Computed values

Measurements on Rb2PdC2 (P-3m1) find a smallest direct gap of 2.77 eV (powder, diffuse reflectance).
Task: estimate the PBE result for Rb₂PdC₂ [P3̄m1].
Answer: calculated direct gap E_g,dir 1.543 eV

Task: estimate the PBEsol result for CaTiCd₄Sb₄ [P2/m] (+1.2% strain applied along the [010] axis).
Answer: density of states within about 0.2 eV of the Fermi energy 0.443 states/eV per atom, DOS spin polarization near E_F 70.41 %, largest on-site spin moment 1.249 μ_B, strain-induced change in total energy 0.446 meV atom⁻¹ and longitudinal stress in uniaxial tension (+) or compression (−) 0.538 GPa

Task: estimate the PBE result for epsilon-iron monosilicide [P2₁3] (+2.4% strain along the [001] axis, no transverse cell relaxation).
Answer: ⟨d_NN⟩ 2.290 Å, minimum first-shell distance around Fe 2.290 Å and longest Fe–neighbour distance in the first coordination sphere 2.765 Å

Task: estimate the rSCAN result for a 2D sheet of HfSn₃S₈.
Answer: ionization energy 7.03 eV

Measurements on Co (P63/mmc) find a saturation moment per atom of 1.7 μB (hcp).
Task: estimate the r2SCAN result for alpha-cobalt [P6₃/mmc].
Answer: magnetic moment per atom 1.75 μB per atom

Q: What does PBE give for CuFe₇C₂ [P4/mmm] ((001) biaxial strain, ε_∥ = -1.5%, ε_⊥ = 0) (remark: doubtful: it includes the strain energy of another functional's geometry)?
A: The strain-induced change in total energy is 53.87 meV atom⁻¹.

Task: estimate the PBE result for Ga₆As [R3̄m].
Answer: formation energy 0.01 eV atom⁻¹

Q: What does PBE give for Ni₄GeSi₃ [R3] (-1.2% strain applied along the [11̄00] axis)?
A: The volume is 12.0 Å3/atom.

Task: estimate the r2SCAN result for BiSbS₃ [Immm].
Answer: volume 25.4 Å3/atom

Q: What does PBEsol give for Cs₂CdS₂O₆ [R3̄m]?
A: The cell parameter a is 5.628 Å, the c lattice constant is 20.96 Å, the density ρ is 4.664 g/cm^3, the ⟨d_NN⟩ is 1.900 Å, the minimum first-shell distance around O is 1.553 Å and the longest O–neighbour distance in the first coordination sphere is 1.553 Å.

Q: What does r2SCAN give for GeSiO₄ [F4̄3m] (in the unit cell of SnSiO₄) (remark: doubtful)?
A: The directional harmonic mean hole mass ⟨1/m_h*⟩⁻¹ is 1.865 m0.

Q: What does PBE give for iron palladium (FePd) [R3̄m] (-3% (101̄0) biaxial strain)?
A: The volume is 13.6 Å3/atom.

Task: estimate the LDA result for Hf₃V₂Se₁₀ [P3̄m1].
Answer: magnetic moment per atom 0.14 μB per atom

Task: estimate the MACE-MPA-0 (machine-learned potential) result for NaP₂BiSe₆ [P2₁] (+0.5% (001) biaxial strain).
Answer: volume 27.3 Å3/atom

Task: estimate the PBE result for K₃GaSe₃ [P2₁/c] (-3% (010) biaxial strain).
Answer: longest K–neighbour distance in the first coordination sphere 4.444 Å and strain along the (010) plane normal 4.607 %

Q: What does PBE give for LaCeBr₆ [P6̄]?
A: The volume is 32.1 Å3/atom.